First-principles data

[PBEsol] Mg2Zn5STe6 (space group Cm): cell volume per atom = 28.0 Å^3/atom
[r2SCAN] In2Al5As4Sb3 (space group R3m), +1.5% uniaxial strain parallel to [0001]: cell volume per atom = 27.4 Å^3/atom
[PET-OMAD-S (machine-learned potential)] Cr3C2 (space group P4/mbm), +1.5% biaxial strain in the (110) plane: cell volume per atom = 8.4 Å^3/atom [experiment: unstrained Cr3C2 (Pnma): volume = 8.98 Å³/atom (diffraction)]
[PET-OMAD-S+D3(BJ) (machine-learned potential)] magnesium telluride (space group R-3m): cell volume per atom = 29.9 Å^3/atom [experiment: MgTe (P63mc): volume = 32.42 Å³/atom (diffraction)]
[rev-vdW-DF2] lutetium(III) sulfide (space group Pnma): cell volume per atom = 20.1 Å^3/atom
[r2SCAN] TiCrAl6 (space group P4/mmm) (remark: doubtful): cell volume per atom = 15.1 Å^3/atom
[MACE-MPA-0 (machine-learned potential)] ordered Mg0.8Hg0.2S (space group R-3m): cell volume per atom = 18.8 Å^3/atom
[PET-OMAD-S (machine-learned potential)] Mg5In (space group Amm2): cell volume per atom = 22.3 Å^3/atom
[rVV10] titanium dichloride (space group Fmm2): cell volume per atom = 19.7 Å^3/atom
[rev-vdW-DF2] VSeS (space group Pm), spins alternating (010) planes: cell volume per atom = 18.0 Å^3/atom
[r2SCAN] FePt3 (space group I4/mmm): cell volume per atom = 14.7 Å^3/atom [experiment: FePt3 (Pm-3m): volume = 14.42 Å³/atom (diffraction)]
[PBEsol] ordered Mg0.8Hg0.2S0.4Te0.6 (space group Cm): cell volume per atom = 29.0 Å^3/atom
[EAM (force field)] Ag4Cu3Al (space group I4/mmm): cell volume per atom = 15.4 Å^3/atom
[PBEsol] Au2CuAgIn4Te8 (space group Amm2): cell volume per atom = 31.8 Å^3/atom
[rMS-RPBEl] hexagonal dichromium nitride, -2.4% uniaxial strain parallel to [0001]: cell volume per atom = 9.5 Å^3/atom [experiment: unstrained Cr2N (P-31m): volume = 9.97 Å³/atom (diffraction)]
[HSE06] CaNiO2 (space group P4/mmm): cell volume per atom = 11.4 Å^3/atom